GFN1-xTB (tight binding) run on rhombohedral Pb5SSe2Te2 in R3m, No. 160, biaxially strained by -1.2% in the (0001) plane finished: volume = 26.9 Å³ per atom
SevenNet-l3i5 (machine-learned potential) run on Ge3N4 in P31c finished: volume = 12.8 Å³ per atom
MACE-MPA-0 (machine-learned potential) run on cubic SnSi7 in P-43m, No. 215 finished: volume = 22.2 Å³ per atom
PET-OMat-S (machine-learned potential) run on W3MoO12 in P4mm finished: volume = 14.3 Å³ per atom
GGA-PBEsol run on cubic SnF2 in Fm-3m, No. 225 finished: volume = 16.2 Å³ per atom [experiment: SnF2 (P212121): volume 18.11 Å³/atom (diffraction)]
GGA-PBEsol run on rock-salt ZrN in Fm-3m, No. 225, pressurized to 7.5 GPa finished: volume = 11.5 Å³ per atom [experiment: ZrN (Fm-3m) at ambient pressure: volume 11.99 Å³/atom (diffraction)]
MACE-MPA-0 (machine-learned potential) run on trigonal SrMg2Bi2 in P-3m1, No. 164 finished: volume = 32.6 Å³ per atom
DFT-LDA run on monoclinic Sr2HfPbO6 in C2/m, No. 12 finished: volume = 13.8 Å³ per atom
GGA-PBE run on Hf4AuAgAl6 in C2/m finished: volume = 17.6 Å³ per atom
optB88-vdW run on trigonal Ga4TeSeS2 in P3m1, No. 156, under uniaxial strain of -1% in the [1-100] direction finished: volume = 25.2 Å³ per atom
PW91 run on orthorhombic MnFe3 in Pmm2, No. 25, biaxially strained by +1.6% in the (010) plane finished: volume = 10.5 Å³ per atom
GGA-PBEsol run on CO2 in P6222 finished: volume = 8.1 Å³ per atom [experiment: CO2 (Pa-3): volume 14.82 Å³/atom (150 K, diffraction)]
MACE-MPA-0 (machine-learned potential) run on WTiV2Si4 in Pmm2 (remark: doubtful: it relaxed to a cell whose proportions differ from the given one's by over 8%) finished: volume = 13.7 Å³ per atom
PBE+D3(BJ) run on monoclinic AuGaI4 in C2/m, No. 12, pressurized to 3 GPa finished: volume = 29.9 Å³ per atom
PET-OMat-S (machine-learned potential) run on beta-MnB, under uniaxial strain of +1% in the [100] direction finished: volume = 8.4 Å³ per atom [experiment: unstrained MnB (Pnma): volume 8.59 Å³/atom (300 K, diffraction)]
PET-MAD-S 1.6 (machine-learned potential) run on orthorhombic GaBNAs in Pmn21, No. 31 finished: volume = 12.5 Å³ per atom
GGA-PBE run on monoclinic Na6ZnSb2 in C2/m, No. 12 finished: volume = 28.7 Å³ per atom
GGA-PBEsol run on hexagonal LaAg3Si2 in P6/mmm, No. 191 finished: volume = 19.1 Å³ per atom
rSCAN run on cubic Li2RhGa in F-43m, No. 216 finished: volume = 13.2 Å³ per atom [experiment: volume 13.72 Å³/atom (diffraction)]
GFN1-xTB (tight binding) run on tetragonal Co2NiSi6 in I4/mmm, No. 139, biaxially strained by +0.8% in the (110) plane finished: volume = 14.1 Å³ per atom
GGA-PBE run on trigonal PbSiC2 in P3m1, No. 156 finished: volume = 14.4 Å³ per atom
GGA-PBE run on TiGe in F-43m finished: volume = 25.0 Å³ per atom
rigid-ion Morse (force field) run on BaSrTi2O6 in Amm2, -0.75% uniaxial strain along [001] (remark: doubtful) finished: volume = 12.4 Å³ per atom
PW91 run on tetragonal ZrSiC2 in P4/mmm, No. 123 finished: volume = 11.5 Å³ per atom
SevenNet-l3i5 (machine-learned potential) run on Ni2SeS in P-6m2, +2% uniaxial strain along [1-100] finished: volume = 14.4 Å³ per atom
PBE+U run on orthorhombic HfTi3O8 in Cmmm, No. 65 finished: volume = 11.4 Å³ per atom
GGA-PBEsol run on orthorhombic Zr2HfTiO8 in Immm, No. 71 finished: volume = 12.0 Å³ per atom
GGA-PBEsol run on orthorhombic Zr3Ag3In2 in Pmm2, No. 25 finished: volume = 19.9 Å³ per atom
SevenNet-l3i5 (machine-learned potential) run on Hf3SnO8 in Amm2 finished: volume = 11.5 Å³ per atom
GGA-PBEsol run on trigonal In2Ga3AlSb6 in P3m1, No. 156 finished: volume = 30.7 Å³ per atom
rigid-ion Morse (force field) run on trigonal CaZnO2 in P3m1, No. 156 (remark: doubtful: it relaxed to a cell whose proportions differ from the given one's by over 8%) finished: volume = 15.0 Å³ per atom
GGA-PBE run on trigonal In2GaSb3 in P3m1, No. 156 finished: volume = 34.7 Å³ per atom